1. rhombohedral titanium(III) fluoride: r²SCAN0 net magnetic moment μ 0.2 μB per atom
2. cubic SrTiO3 (space group Pm-3m): PBE+D3 (remark: without LO-TO splitting) highest phonon wavenumber at q = 0 (without LO–TO splitting) 529 cm-1; vs experimental value: highest zone-centre phonon = 546.1 cm⁻¹ (cubic perovskite, single crystal, 300 K, FTIR reflectivity)
3. orthorhombic CsBi3Se5 (space group Pnma, #62): r²SCAN+rVV10 formation energy per atom -0.7 eV/atom
4. Ag2In2GeSe6 (space group Cc): MS2 unit-cell parameter a 12.808 Å, b-axis lattice constant 7.552 Å, cell length c 12.727 Å, β angle 109.64 degrees; vs experimental value: a = 12.692, b = 7.492, c = 12.644 Å (on the paper's own axes)
5. orthorhombic neodymium orthoferrite (NdFeO3) (space group Pnma, #62), r2SCAN+U relaxed structure: r²SCANh (remark: 4f levels left out) computed VBM–CBM gap 3.1 eV; vs experimental value: optical gap = 2.06 eV (orthorhombic)
6. triclinic zinc molybdate: revPBE+D3 (remark: D3 may have made this false) unit-cell parameter a 6.973 Å, b-axis lattice constant 8.392 Å, cell length c 9.619 Å, angle between the b and c axes 96.84 degrees, β angle 106.43 degrees, unit-cell parameter γ 101.27 degrees
7. matlockite-type strontium fluoride chloride: B3LYP elastic stiffness coefficient c33 61.7 GPa, elastic stiffness coefficient c44 24.4 GPa, elastic stiffness coefficient c66 25.8 GPa; vs experimental value: C33 = 76.8 GPa (ultrasonic and Brillouin scattering), C44 = 28.7 GPa (ultrasonic and Brillouin scattering), C66 = 31.5 GPa (ultrasonic and Brillouin scattering)
8. CuSCN (space group Pbca): rVV10 average volume per atom 17 Å³/atom; vs experimental value: volume = 16.53 Å³/atom (diffraction)